DFT results

Cs<sub>4</sub>La<sub>3</sub>PuO<sub>8</sub> in R-3m, rhombohedral by DFT (r2SCAN) => energy above hull 17 meV/atom, cohesive energy 5.29 eV/atom, density 6.56 g/cm³, formation energy with spin-orbit coupling -2.752 eV/atom
Hg<sub>2</sub>GeSiP<sub>4</sub> in I-4, tetragonal by DFT (r2SCAN) => distance to the next valence band 0.16 eV
Na3Tl2NiO6 in C2/m by hybrid DFT (HSE06) => computed band gap 2.11 eV
La<sub>4</sub>CO<sub>3</sub> in Cmmm, orthorhombic by DFT (r2SCAN) => elastic constant (C44) 57.5 GPa, elastic constant (C55) 80.2 GPa, elastic constant (C66) 52.1 GPa
PuSbO<sub>5</sub> in C2/c, monoclinic by DFT (r2SCAN) => mean electron mass 5.10 electron masses
Sr<sub>2</sub>BiFeO<sub>6</sub> in P2<sub>1</sub>/c, monoclinic by r²SCAN+U => distance to the next valence band of its spin 0.56 eV
Ca2O(SO4) in C2/m by DFT (r2SCAN) => energy of formation -2.50 eV per atom
Ti<sub>8</sub>AgZn<sub>3</sub> in P4/mmm, tetragonal by DFT (r2SCAN) => absorption of a small sphere in water (400 to 700 nm) 15 μm²/μm³, absorption of a small sphere in water (700 to 1350 nm) 3.8 μm²/μm³
Cs2NpI5Br in I4mm by r²SCAN+U => band centre from the valence band top (filled shells, I 5p) -1.17 eV, electrons per atom (filled shells, Br 4p) 5.4, band centre from the valence band top (filled shells, Br 4p) -1.86 eV
Ca<sub>2</sub>Cu<sub>2</sub>HfS<sub>5</sub> in C2/m, monoclinic by DFT (r2SCAN) => electron mass (along b) 0.27 m_e, electron mass (at 8° from [10−1]) 0.46 m_e, electron mass (at 11° from [101]) 3.1 m_e
C<sub>13</sub>H<sub>10</sub>BrNO<sub>2</sub> in P-1, triclinic by r²SCAN+rVV10 => mean Bader charge (C) 0.18 e, mean Bader charge (H) 0.17 e, mean Bader charge (O) -1.25 e, mean Bader charge (N) -1.34 e, mean Bader charge (Br) -0.10 e
Y<sub>2</sub>MgRu in P4/mmm, tetragonal by DFT (r2SCAN) => states at the Fermi level 0.58 per eV per atom
Cs4Cu2BiAs in Amm2 by r²SCAN+rVV10 => computed band gap 1.23 eV
LaYScTe<sub>3</sub> in P2<sub>1</sub>/m, monoclinic by r²SCAN+rVV10 => sizes of spin moments (with spin-orbit coupling, Y) 0.18 μB, sizes of spin moments (with spin-orbit coupling, Sc) 0.60 μB, net spin moment (with spin-orbit coupling) 1.44 μB per formula unit
MgPd<sub>3</sub>Pt<sub>2</sub> in P2<sub>1</sub>/m, monoclinic by DFT (r2SCAN) => mean Bader basin volume (Mg) 5.2 Å³, mean Bader basin volume (Pd) 16.1 Å³, mean Bader basin volume (Pt) 18.6 Å³
KPb<sub>2</sub>TiBr<sub>8</sub> in P-1, triclinic by r²SCAN+U+rVV10 shifted to the HSE06 gap => refractive index at long wavelengths 2.09, electronic permittivity 4.38, refractive index at 589 nm 2.19, birefringence at long wavelengths 0.067, birefringence at 589 nm 0.088, onset of direct absorption at 1 per μm 2.73 eV
V4AlGeC2 in P-6m2 by DFT (r2SCAN) => mean interband ε2 from 800 to 2500 nm 33
VMnFeAl in F-43m, cubic by DFT (r2SCAN) => nearest neighbours (Mn–Al) 2.59 Å, nearest neighbours (V–Fe) 2.59 Å, nearest neighbours (V–Mn) 2.59 Å
CsTlAs in C2/m by r²SCAN+rVV10 shifted to the HSE06 gap => refractive index at 589 nm (at 3° from c) 2.18, refractive index at 589 nm (along b) 3.04, refractive index at 589 nm (nearly perpendicular to the bc plane) 3.05
Sc<sub>8</sub>PdZn<sub>2</sub> in C2/m, monoclinic by DFT (r2SCAN) => bulk modulus 70 GPa
Ba<sub>2</sub>CaAg<sub>2</sub>S<sub>4</sub> in C2/m, monoclinic by r²SCAN+rVV10 shifted to the HSE06 gap => refractive index at long wavelengths 2.38, electronic permittivity 5.65, refractive index at 589 nm 2.52, birefringence at long wavelengths 0.055, birefringence at 589 nm 0.059, onset of direct absorption at 1 per μm 2.68 eV
Rb<sub>2</sub>H(BH<sub>4</sub>) in Imm2, orthorhombic by DFT (r2SCAN) => quadrupole coupling size (B) 0.148 MHz, highest NQR line (B) 0.081 MHz
Sc<sub>2</sub>Hf<sub>5</sub>Zr<sub>4</sub> in C2/m, monoclinic by DFT (r2SCAN) => permittivity at 633 nm (ε1) -6.1, permittivity at 633 nm (ε2) 16
Cs₂UBr₅Cl in I4mm by r²SCAN+U => field gradient Vzz (Cs) 0.83 ×10²¹ V/m², field gradient's asymmetry (Cs) 0.06, quadrupole coupling size (Cs) 0.069 MHz, highest NQR line (Cs) 0.015 MHz, field gradient Vzz (Cl) 2.20 ×10²¹ V/m², field gradient's asymmetry (Cl) 0.03
CrP in P-6m2, hexagonal by DFT (r2SCAN) => volume 12.1 Å³ per atom [experimental value: CrP (Pnma): volume 12.47 Å³/atom (diffraction)]
(CH3NH3)2NaRuBr6 in C2/m by r²SCAN+rVV10 => computed band gap 0.50 eV
Sc<sub>3</sub>PdPt<sub>2</sub> in P4/mmm, tetragonal by DFT (r2SCAN) => plasma frequency 6.66 eV, rms Fermi velocity 7.32 ×10⁵ m/s, resistivity times mean free path 8.32 ×10⁻¹⁶ Ω m², lowest plasma frequency 6.66 eV, highest plasma frequency 6.68 eV, resistivity times mean free path along best axis 8.28 ×10⁻¹⁶ Ω m²
Sr<sub>3</sub>Ir<sub>2</sub>Sb<sub>4</sub> in C2/m, monoclinic by r²SCAN+rVV10 => states at Fermi level with spin-orbit coupling 0.40 per eV per atom
BiMnO<sub>3</sub> in C2/c, monoclinic by r²SCAN+U => hole mass (at 2° from [10−1]) 0.56 m_e, hole mass (at 4° from [101]) 1.3 m_e, hole mass (along b) 2.6 m_e
Cs2Pu(PO4)2 in P-3m1 by hybrid DFT (HSE06) => computed band gap 3.21 eV
CsNaHfBr<sub>6</sub> in P-31c, trigonal by r²SCAN+rVV10 => field gradient Vzz (Cs) -4.40 ×10²¹ V/m², field gradient's asymmetry (Cs) 0.00, quadrupole coupling size (Cs) 0.365 MHz, highest NQR line (Cs) 0.078 MHz, field gradient Vzz (Na) 0.174 ×10²¹ V/m², field gradient's asymmetry (Na) 0.00
Y<sub>2</sub>RhAu in Amm2, orthorhombic by DFT (r2SCAN) => nearest neighbours (Y–Rh) 2.81 Å, nearest neighbours (Rh–Au) 2.89 Å, nearest neighbours (Y–Au) 2.95 Å